When F3FeRb (Pm-3m) is measured, the ordered moment is 4.6 μB (for Fe). When F3FeRb (phase not stated) is measured, the saturation moment per atom is 0.103 μB (1.46 K, weak spontaneous moment). According to r²SCAN+U, F3FeRb (P4/mmm) has a largest atomic moment of 3.46 μB, a magnetisation of 0.00 T and a lead of parallel spins over the best other order of -39 meV per magnetic atom. At the r2SCAN meta-GGA level, BaO6RuSr2 (P21) shows a largest atomic moment of 1.05 μB, a magnetisation of 0.00 T and a lead of parallel spins over the best other order of -3 meV per magnetic atom. When MnAu4 (I4/m) is measured, the ordered moment is 4.15 μB (for Mn) and the saturation moment per atom is 0.83 μB (Ni4Mo type, 0 K, ordered state). According to DFT (PBE), MnAu4 (I4/m) has a largest atomic moment of 4.04 μB, a magnetisation of 0.56 T, a size of the spin polarisation at Fermi level of 11 % and a lead of parallel spins over the best other order of 78 meV per magnetic atom. According to DFT (PBE), Eu8O9Br2 (P-3m1) has a largest atomic moment of 6.48 μB, a magnetisation of 0.00 T and a size of the spin polarisation at Fermi level of 0.0 %. According to HSE06 hybrid DFT, Cr2SiO4 (chromium(II) orthosilicate) (Fddd) has a largest atomic moment of 3.01 μB, a magnetisation of 0.00 T and a lead of parallel spins over the best other order of -136 meV per magnetic atom. According to r2SCAN meta-GGA, K3FeO4 (I-42m) has a largest atomic moment of 2.11 μB, a magnetisation of 0.00 T and a lead of parallel spins over the best other order of -1 meV per magnetic atom. According to DFT (PBE), Fe6ScSn6 (P6/mmm) has a largest atomic moment of 2.29 μB, a magnetisation of 0.00 T, a size of the spin polarisation at Fermi level of 0.0 % and a lead of parallel spins over the best other order of -23 meV per magnetic atom. According to r²SCAN+U+rVV10, MgMnO4Zn2 (P3m1) has a largest atomic moment of 3.96 μB, a magnetisation of 0.00 T and a lead of parallel spins over the best other order of -132 meV per magnetic atom. According to r2SCAN meta-GGA, CrH4Na (P21) has a largest atomic moment of 2.09 μB, a magnetisation of 0.00 T and a lead of parallel spins over the best other order of -121.2 meV per magnetic atom. At the r²SCAN+U level, H6O12ScU3 (R-3) shows a largest atomic moment of 0.88 μB, a magnetisation of 0.00 T and a lead of parallel spins over the best other order of -8.3 meV per magnetic atom. Experimentally, NaFeO2 (R-3m) has a saturation moment per atom of 1.25 μB (in a saturating field, pulsed-field magnetization to 25 T). Experimentally, NaFeO2 (β, Pna21) has an ordered moment of 4.2 μB (for Fe, 290 K). According to BEEF-vdW, NaFeO2 (sodium ferrite) (Ima2) has a largest atomic moment of 3.33 μB, a magnetisation of 0.00 T and a lead of parallel spins over the best other order of -529 meV per magnetic atom. At the r2SCAN meta-GGA level, BiGdSc (I4/mmm) shows a largest atomic moment of 7.45 μB, a magnetisation of 1.25 T, a size of the spin polarisation at Fermi level of 61 % and a lead of parallel spins over the best other order of 48 meV per magnetic atom. At the r2SCAN meta-GGA level, SrCu2(BO3)2 (SCBO) (I-42m) shows a largest atomic moment of 0.65 μB, a magnetisation of 0.00 T and a lead of parallel spins over the best other order of -16 meV per magnetic atom. Experimentally, NiTiO3 (R-3) has an ordered moment of 2.2 μB (trigonal, for Ni, 4.2 K) and a saturation moment per atom of 0.446 μB (in a saturating field, 1.5 K, pulsed-field magnetisation). According to r²SCAN+rVV10, ilmenite-type nickel titanate has a largest atomic moment of 1.62 μB, a magnetisation of 0.00 T and a lead of parallel spins over the best other order of -5 meV per magnetic atom. According to r2SCAN meta-GGA, GaMnOs2 (Fm-3m) has a largest atomic moment of 2.79 μB, a magnetisation of 0.00 T, a size of the spin polarisation at Fermi level of 0.0 % and a lead of parallel spins over the best other order of -25 meV per magnetic atom. At the DFT (PBE) level, Ba2Cl2EuI4 (Cc) shows a largest atomic moment of 6.85 μB, a magnetisation of 0.19 T and a lead of parallel spins over the best other order of 0.0 meV per magnetic atom. As measured, MnS (α, Fm-3m) has an ordered moment of 5 μB (for Mn, low temperature, neutron diffraction). At the r2SCAN meta-GGA level, MnS (manganese sulfide) (P63/mmc) shows a largest atomic moment of 4.24 μB, a magnetisation of 0.00 T and a lead of parallel spins over the best other order of -221 meV per magnetic atom. At the r2SCAN meta-GGA level, CrVTe4 (P2/m) shows a largest atomic moment of 3.13 μB, a magnetisation of 0.38 T, a size of the spin polarisation at Fermi level of 48 % and a lead of parallel spins over the best other order of 57 meV per magnetic atom. Measurements on Br3FeK (Pnma) find an ordered moment of 3.7 μB (for Fe, neutron diffraction). At the r²SCAN+U+rVV10 level, Br3FeK (Pnma) shows a largest atomic moment of 3.61 μB, a magnetisation of 0.00 T and a lead of parallel spins over the best other order of -1 meV per magnetic atom. At the r2SCAN meta-GGA level, ZrNi4Te (F-43m) shows a largest atomic moment of 0.45 μB, a magnetisation of 0.26 T, a size of the spin polarisation at Fermi level of 8 % and a lead of parallel spins over the best other order of 8 meV per magnetic atom. According to r2SCAN meta-GGA, Fe3Ni3S3Se5 (Cm) has a largest atomic moment of 3.38 μB, a size of the spin polarisation at Fermi level of 63 % and a lead of parallel spins over the best other order of -44 meV per magnetic atom. At the r²SCAN+rVV10 level, MoNaO2 (R-3m) shows a largest atomic moment of 0.71 μB, a magnetisation of 0.00 T, a size of the spin polarisation at Fermi level of 0.0 % and a lead of parallel spins over the best other order of -18 meV per magnetic atom. According to DFT (PBEsol), Co3HNi (Pm-3m) has a largest atomic moment of 1.37 μB, a magnetisation of 1.35 T, a size of the spin polarisation at Fermi level of 64 % and a lead of parallel spins over the best other order of 105 meV per magnetic atom. At the r2SCAN meta-GGA level, CaGd2InN (P4/mmm) shows a largest atomic moment of 7.01 μB, a magnetisation of 0.00 T, a size of the spin polarisation at Fermi level of 0.0 % and a lead of parallel spins over the best other order of -35 meV per magnetic atom. According to r²SCAN+U+rVV10, Cl6NaTi2 (C2/m) (remark: the magnetic order is undecided) has a largest atomic moment of 1.19 μB, a magnetisation of 0.17 T and a lead of parallel spins over the best other order of 0.1 meV per magnetic atom. According to r2SCAN meta-GGA, Al2CoCuNi2 (P-3m1) has a largest atomic moment of 1.25 μB, a magnetisation of 0.00 T, a size of the spin polarisation at Fermi level of 0.0 % and a lead of parallel spins over the best other order of -36 meV per magnetic atom. At the r2SCAN meta-GGA level, HfNi4Ir (F-43m) shows a largest atomic moment of 0.43 μB, a magnetisation of 0.25 T, a size of the spin polarisation at Fermi level of 32 % and a lead of parallel spins over the best other order of 20 meV per magnetic atom. Experimentally, Ca2MnO4 (I4/mmm) has an ordered moment of 2 μB (tetragonal, for Mn, 4.2 K). At the r²SCAN+U level, Ca2MnO4 (dicalcium manganate) (I4/mmm) shows a largest atomic moment of 2.47 μB, a magnetisation of 0.00 T and a lead of parallel spins over the best other order of -70 meV per magnetic atom. According to DFT (PBE), GaPd2V (I4/mmm) has a largest atomic moment of 1.84 μB, a magnetisation of 0.00 T, a size of the spin polarisation at Fermi level of 0.0 % and a lead of parallel spins over the best other order of -27 meV per magnetic atom. At the r2SCAN meta-GGA level, Li2O6Ti3 (P-1) shows a largest atomic moment of 0.20 μB, a magnetisation of 0.00 T, a size of the spin polarisation at Fermi level of 0.0 % and a lead of parallel spins over the best other order of -31.2 meV per magnetic atom. According to r2SCAN meta-GGA, Ag3GeO4 (P-43n) has a largest atomic moment of 0.16 μB, a magnetisation of 0.11 T, a size of the spin polarisation at Fermi level of 79 % and a lead of parallel spins over the best other order of 11 meV per magnetic atom. According to r²SCAN+U+rVV10, CoKO4V (R-3) has a largest atomic moment of 2.58 μB, a magnetisation of 0.00 T and a lead of parallel spins over the best other order of -9 meV per magnetic atom.